| Formula | Symmetry | System | Method | Remark | Result | expt. |
|---|---|---|---|---|---|---|
| tricalcium tungstate (Ca<sub>3</sub>WO<sub>6</sub>) | #14 | - | HSE06 | - | theoretical band gap 4.76 eV | band gap = 3.6 eV (powder, diffuse reflectance) |
| α-zinc pyrovanadate | - | - | r²SCAN | - | theoretical E<sub>g</sub>^dir 2.90 eV | - |
| PtHg | P4/mmm | - | r²SCAN | - | ΔH<sub>f</sub> -0.01 eV/atom | - |
| As3 Br2 Cl1 Zn6 | #55 | (010) surface plane | r2SCAN+rVV10 | - | surface energy 0.25 J/m^2 | - |
| Os1 Re5 Zr3 | #148 | (01-12) surface plane | r²SCAN | - | surface energy 2.98 J/m^2 | - |
| TlBa4In3O10 | Pma2 | (011) surface | r²SCAN | may be polar | surface energy 1.00 J/m^2 | - |
| CuGeAsTe | P2/m | (001) surface | the study of adsorption in HSE06 (starting from r2SCAN+rVV10's structures) | - | COOH adsorption energy (HSE06) -0.97 eV; HCOO adsorption energy (HSE06) -0.38 eV; E<sub>ads</sub>(COOH) − E<sub>ads</sub>(HCOO) (HSE06) -0.59 eV | - |
| Co2 Ni13 | #2 | (2-10) surface plane | r²SCAN | - | r²SCAN ΔE<sub>ads</sub>(O) -0.22 eV | - |
| La1 Li6 Sb3 | #166 | - | r²SCAN | - | electronic dielectric permittivity ε<sub>el</sub> (r2SCAN meta-GGA) 11.41 | - |
| magnesium oxide (MgO) | #194 | (10-10) surface plane | r²SCAN | - | valence band maximum below the vacuum level 4.94 eV | MgO (Fm-3m): ionisation energy = 9.1 eV (UPS) |
| Ge1 Mo1 Nb2 S6 | #182 | - | r²SCAN | - | bulk modulus B<sub>0</sub> 74 GPa | - |
| Ag7 Ga6 Te13 | #20 | - | r²SCAN | - | magnetic moment 0.00 μ_B/atom | - |
| Cu4 K3 Na1 Se4 | #164 | - | HSE06 | - | theoretical E<sub>g</sub>^dir 1.34 eV; theoretical E<sub>gap</sub> with SO coupling 1.29 eV | - |
| Ga9 K1 O16 Sn2 | #166 | (0001) surface plane | r²SCAN | may be polar | surface energy 0.45 J/m^2 | - |
| Al1 C3 Ti2 W2 | #187 | - | r²SCAN | - | magnetic moment 0.00 μ_B/atom | - |
| Ag2 C16 Eu1 N12 Ni1 | #6 | - | HSE06 | - | theoretical E<sub>g</sub>^dir 2.00 eV | - |
| Ga2 Hg1 Mg3 Pt6 | #139 | (001) surface plane | RPBE | - | adsorption energy of atomic chlorine at the GGA-RPBE level -0.14 eV | - |
| In8 Sc7 Sr1 Te16 | #12 | H interstitial | r²SCAN | - | H–host binding energy for a single guest atom -1.03 eV; relaxation volume of one H interstitial 20.3 Å^3; change in total magnetic moment of the cell on adding one H atom 0.00 Bohr magnetons | - |
| La2HfO5 | Pnma | - | r²SCAN | - | volume 16.4 Å^3/atom | - |
| O9 Sr1 V3 | #20 | - | r²SCAN | the magnetic order is undecided | maximum atomic magnetic moment μ<sub>max</sub> 0.37 Bohr magnetons; saturation magnetization 0.05 T; energy advantage of parallel spin alignment over the best alternative arrangement 0.0 meV per magnetic atom | - |
| Bi3 Li1 O7 Si1 | #173 | (10-10) surface plane | r²SCAN | perhaps lowered by a distortion | surface energy 0.53 J/m^2 | - |
| Ir1 K1 O2 | #166 | - | r²SCAN | - | ΔH<sub>f</sub> -1.13 eV/atom | - |
| Rh1 Ru1 Sc1 Te2 Zr1 | #160 | - | PBEsol | - | shear modulus G 58 GPa; E 153 GPa | - |
| Ca4ScGa2AlO10 | P21/c | (20-1) surface | PBEsol | - | surface energy 1.36 J/m^2 | - |
| Sr3GeSe4 | I-43m | As on Se's site | the study of a defect (r2SCAN+rVV10, against HSE06's band edges, with one trapped carrier's self-interaction removed) | - | E<sub>form</sub> (mid-gap Fermi level, growth conditions favoring the defect) 0.67 eV | - |
| As1 Ge1 Ta1 | #62 | - | r²SCAN | - | shear modulus G 103 GPa; E 252 GPa | - |
| Ca8 Fr1 Ga9 O42 Si6 Ta2 Te1 | #5 | - | r2SCANh | - | magnetic moment 0.00 μ_B/atom | - |
| lutetium monosilicide (LuSi) | #62 | - | r²SCAN | - | volume 19.8 Å^3/atom | - |
| O2 S1 Se1 Zr2 | #129 | - | r2SCAN+rVV10 | - | shear modulus G 87 GPa; E 223 GPa | - |
| B1 Co2 Fe1 | #62 | (120) surface plane | r²SCAN | - | surface energy 2.82 J/m^2 | - |
| RbIn8As7Te2 | P-4m2 | (001) surface | r²SCAN | - | valence band maximum below the vacuum level 2.15 eV | - |
| Cd1 P1 Ra1 Se2 Sm1 | #63 | - | r²SCAN | - | ΔH<sub>f</sub> -1.62 eV/atom | - |